Computed values

* rhombohedral Bi2Te3 in R-3m, sheet, 1 layer: r2SCAN+D4 E_form -0.22 eV per atom
* PdCuSi4 in R-3m: PBE lattice parameter a 4.127 angstrom, unit cell dimension c 19.21 angstrom, mass density 4.963 g/cc, average nearest-neighbor distance 2.449 angstrom, average distance from Si to its 4 nearest neighbors 2.487 angstrom
* BaC₂N₂S₂ in C2/c, neutral nitrogen-site vacancy (VN), 28-atom host supercell, chemical potentials taken from the elemental phases: PBEsol formation energy E_f 3.62 eV
* TaW2MoS8 in Pmm2, As substituting for S (next to 2 Ta and 1 W), 1 in 16: PBE+D3(BJ) D(E) averaged from about 0.4 eV below to about 0.4 eV above E_F 0.286 states/eV per atom
* ordered Sn₀.₅Si₀.₅O₂(010) slab in Cmmm, 6.5-Å-thick slab: PW91 electron affinity 6.29 eV
* AlInPAs in R3m: LDA (remark: doubtful: it includes the strain energy of another functional's geometry) E_form -0.36 eV per atom
* Fe2CoPd in P4/mmm, (110) surface, 5.7 Å film: PBEsol WF 4.87 eV
* ordered Ge₀.₅Si₂.₅N₄ in Pm, neutral silicon self-interstitial (Siᵢ), 28 atoms per supercell: GFN1-xTB (tight binding) (remark: doubtful) calculated largest spacing between adjacent energy levels near the Fermi level 1.735 eV
* MoSi₄C₅ in P3m1, neutral molybdenum-site vacancy (VMo), 40 atoms per supercell: r²SCAN average outward relaxation of the first-neighbor shell around the defect 0.126 angstrom, maximum change in position of a host atom 0.157 angstrom
* Ga₃In₃AsP₅ in Cm: PBE (remark: doubtful: it includes the strain energy of another functional's geometry) ΔH_mix relative to InGaAs₂ (R3m) and InGaP₂ (R3m) 10.75 meV per atom
* Fe₄Cr(100) slab in C2/m, 11.4-Å-thick slab: PBEsol WF 4.20 eV
* Al₂W₃Ti₃C₄ in P3̄m1, iron at the aluminum position (FeAl), Fe doping level: 16.7%: PW91 D(E) averaged from about 0.4 eV below to about 0.4 eV above E_F 0.410 states/eV per atom, DOS spin polarization near E_F -6.21 %, net spin magnetic moment per cell 3.116 μ_B, maximum local spin moment 2.674 μ_B
* CsRbO2 in Imm2, (100) surface, 10.5 Å film: PBEsol surface energy per unit area 0.39 J m⁻²
* TiHfN(010) slab in Cmmm, 3.7-Å-thick slab: PBEsol D(E) averaged from about 0.2 eV below to about 0.2 eV above E_F 0.982 states/eV per atom
* Hf2P2S in P-3m1: PET-OMat-S+D3(BJ) (machine-learned potential) volume per atom 17.5 A^3/atom
* GeSb₂STe₃, ultrathin sheet: revTPSS (remark: doubtful) electron affinity 4.17 eV
* AlAs, gallium at the aluminum position (GaAl), substituted fraction x = 1/27: MACE-MPA-0 (machine-learned potential) substitution energy E_sub 0.27 eV
* GaInLi₃(112̄0) slab in R3m, 11.5-Å-thick slab: PBE surface energy per unit area 0.68 J m⁻²
* FeMnV₂(110) slab in P4/mmm, 8.0-Å-thick slab: LDA (remark: doubtful: it includes the strain energy of another functional's geometry) surface energy per unit area 3.11 J m⁻²
* 2H-WSe2 in P63/mmc, neutral W vacancy, 24-atom cell, Se-rich: PET-OMat-S (machine-learned potential) (remark: doubtful: it includes the strain energy of another functional's geometry) formation energy E_f 2.55 eV
* HgCd₂Te₃(100) slab in I4̄m2, 4.7-Å-thick slab: r2SCAN+D4 (remark: doubtful: it includes the strain energy of another functional's geometry) surface energy per unit area 0.26 J m⁻²
* ordered Cd₀.₅Zn₀.₅S(112̄0) slab in P3m1, 9.8-Å-thick slab: revPBE ionisation energy 5.99 eV
* TlF-I, ultrathin sheet, 4 layers thick: HSE06@PBE ionisation energy 6.44 eV
* AlGaO₃ in R3c: vdW-DF calculated lowest direct bandgap 4.175 eV [experiment: AlGaO3 (alloy, R-3c): band gap 6.45 eV (film, XPS energy-loss onset)]